PET-OMat-S (machine-learned potential) run on KMnFeAs2 (space group Cmme) finished: volume = 20.6 Å³ per atom
GGA-PBE run on (100)-oriented SnSiO₄ surface (space group Pmn2₁), 7.5-Å-thick slab finished: ionization potential = 6.48 eV
r²SCAN run on BiSb3S3Te3, neutral S vacancy (next to 2 Bi and 1 Sb) in a sheet, 20-atom cell finished: height between the outermost atoms = 6.935 Å, mean outward shift of the defect site's first shell of neighbours = -0.089 Å, largest shift of a host atom = 0.272 Å
GGA-PBEsol run on Sn₄GeC₃ (space group P4̄3m) finished: bulk modulus = 102 GPa
r2SCAN+D3(BJ) run on SnSSe (space group Cm), 2D sheet, layer number N = 1 finished: cleavage energy = 0.28 J/m²
PBE+D3(BJ) run on Na₄Li₂CdCl₈ (space group I4/mmm) finished: mean electron mass = 0.51 electron masses
HSE06@PBE run on HfZrCl₈ (space group P2) finished: calculated band gap = 5.23 eV
PET-OMat-S+D3(BJ) (machine-learned potential) run on HfZrP₂Cl₂ (space group Pm), 2D sheet, layer number N = 1 finished: cleavage energy = 0.37 J/m²
LDA run on SrAg₂AlSb (space group I4mm) finished: lattice constant a = 4.441 Å, lattice constant c = 11.30 Å
HSE06@PBE run on (100)-oriented AlGa₂N₃ surface (space group Imm2), 4.7-Å-thick slab finished: calculated band gap = 2.53 eV [experiment: AlGa2N3 (alloy, P63mc): band gap = 4.09 eV (film, photoluminescence peak)]
PET-OMat-S (machine-learned potential) run on tetragonal lanthanum dicarbide, nitrogen dopant on a carbon site (NC), site fraction 1/16 finished: substitution energy = -1.52 eV
GGA-PBE run on Al₂NP (space group R3m), neutral hydrogen in an interstitial position (Hᵢ), 28-atom supercell, referenced to the pure elements (remark: doubtful: it includes the strain energy of another functional's geometry) finished: defect formation energy = 0.93 eV
SevenNet-l3i5+D3(BJ) (machine-learned potential) run on ScSbSe₂Te (space group R3m) (remark: without LO-TO splitting) finished: top optical phonon = 238 cm⁻¹
GGA-PBEsol run on wurtzite GaAs (space group P63mc), Fe substituting for Ga, 25% Fe finished: change in volume per atom = -3.173 %
PET-OMat-S (machine-learned potential) run on MoSi₂C₃ (space group P3m1), neutral silicon vacancy defect (VSi) (site 2 of 2), 24-atom supercell, referenced to the pure elements finished: defect formation energy = 4.92 eV
SevenNet-0 (machine-learned potential) run on δ′-Ti2N (space group I41/amd), (001) surface, 11.0 Å film finished: surface energy = 1.93 J/m²
PET-OMAD-S (machine-learned potential) run on (112̄0)-oriented zinc silicon nitride surface (space group R3m), 7.7-Å-thick slab finished: surface energy = 1.22 J/m²
GGA-PBEsol run on Li₃AlGa₂O₆ (space group C2/m) finished: energy of formation = -2.32 eV per atom
r²SCAN run on η-AuSn4 (space group Ccce), (001) surface, 9.8 Å film (remark: doubtful: it includes the strain energy of another functional's geometry) finished: surface energy = 0.46 J/m²
r²SCAN run on (101)-oriented CaFe₂P₂ surface (space group I4/mmm), 10.7-Å-thick slab (remark: doubtful) finished: calculated band gap = 0.00 eV
r2SCAN+SOC run on zinc-blende tantalum monocarbide (remark: doubtful: it includes the strain energy of another functional's geometry) finished: energy of formation = -0.25 eV per atom [experiment: TaC (Fm-3m): formation enthalpy = -34.6 kcal/mol (298 K)]
HSE run on RbSn₂AsBr₂ (space group P6̄m2) (remark: doubtful: the step to a band edge, which was taken from another method's bands, may not hold here) finished: calculated gap between filled and empty levels = 0.000 eV
GGA-PBE run on CoNiSi (space group Pmn2₁) finished: energy of formation = -0.50 eV per atom
r²SCAN run on Sn2Si3C4Ge (space group P3m1) (remark: doubtful: it includes the strain energy of another functional's geometry) finished: energy of formation = 0.44 eV per atom
LDA run on (010)-oriented GaAl₃As₄ surface (space group Cm), 9.9-Å-thick slab finished: ionization potential = 5.56 eV
GGA-PBE run on AgAl (space group P2/m), Pd substituting for Ag (next to 10 Ag and 2 Al), 1 in 16 (remark: doubtful) finished: density of states within about 0.4 eV of the Fermi level = 0.305 states/eV per atom
MACE-MPA-0 (machine-learned potential) run on Lu₂CdS₄ (space group I4₁/amd), thallium dopant on a cadmium site (TlCd), site fraction 1/4 finished: substitution energy = 0.96 eV
GGA-PBE run on (001)-oriented TiGeSi surface (space group C2/c), 6.5-Å-thick slab (remark: doubtful: it includes the strain energy of another functional's geometry) finished: surface energy = 1.63 J/m²
MACE-MPA-0 (machine-learned potential) run on (100)-oriented IrNiSi₂ surface (space group Pmn2₁), 7.0-Å-thick slab finished: surface energy = 1.89 J/m²
GGA-PBE run on InAlPAs (space group P3m1) finished: calculated widest gap near the Fermi level = 0.667 eV, calculated gap between filled and empty levels = 0.667 eV
GGA-PBEsol run on Co₂TiSnO₆ (space group R3) finished: energy of formation = -1.68 eV per atom
GGA-PBEsol run on SrHfTa₂O₈ (space group Cm) finished: mean distance from Ta to its 6 nearest neighbours = 1.989 Å